WC run on spinel CdCr2Se4 [Fd-3m], +2% uniaxial strain along [111] finished: computed energy band gap = 0.27 eV; vs expt.: unstrained CdCr2Se4 (Fd-3m): band gap 1.16 eV (20 K)
r²SCAN run on SrSnMoO6 [P312] finished: computed energy band gap = 2.38 eV
LAK run on YNi4B [P6/mmm] finished: computed energy band gap = 0.00 eV; vs expt.: band gap 0 eV (a metal, no gap)
r²SCAN run on TiO2, 2D form finished: computed energy band gap = 3.14 eV
GW (G₀W₀@PBE) run on tetragonal WO3 [P4/nmm], -3% biaxial strain in the (110) plane finished: computed energy band gap = 1.16 eV; vs expt.: unstrained WO3 (P21/c): band gap 2.76 eV
WC run on PbGe2Te3 [P-3m1], -0.5% biaxial strain in the (0001) plane finished: computed energy band gap = 0.39 eV
HSE06 run on HfTiS4, 2D form finished: computed energy band gap = 1.26 eV
HSE06@PBE run on 14H-SiC [P3m1], +3% biaxial strain in the (10-10) plane, other dimensions held finished: computed energy band gap = 2.46 eV; vs expt.: unstrained SiC (4H, P63mc): band gap 3.2 eV (indirect)
r²SCAN run on Fe3CoPt4Ag4 [Pmm2] finished: computed energy band gap = 0.00 eV
HSE06 run on MgCdTe2 [R3m], -0.75% biaxial strain in the (0001) plane finished: computed energy band gap = 2.20 eV
PBE0@PBE run on cassiterite (SnO2) finished: computed energy band gap = 3.55 eV; vs expt.: band gap 3.8 eV (rutile, powder, UV-vis-NIR diffuse reflectance)
GW (G₀W₀@PBE) run on Cu2GaAlO4 [P-3m1], +3% biaxial strain in the (0001) plane finished: computed energy band gap = 2.27 eV; vs expt.: unstrained CuAl0.5Ga0.5O2 (alloy, R-3m): band gap 2.84 eV (optical absorption)
r²SCAN run on WHfS4 [P-6m2] finished: computed energy band gap = 0.00 eV
HSE06 run on Y3GaO6 [R3] finished: computed energy band gap = 5.71 eV; vs expt.: Y3GaO6 (Cmc21): band gap 5.49 eV (powder, UV-visible absorption)
PBEsol run on ScInGa2O6 [R3] finished: computed energy band gap = 2.77 eV
PBE+D3(BJ) run on Mo2SSe3 [P3m1], +1% biaxial strain in the (0001) plane finished: computed energy band gap = 0.65 eV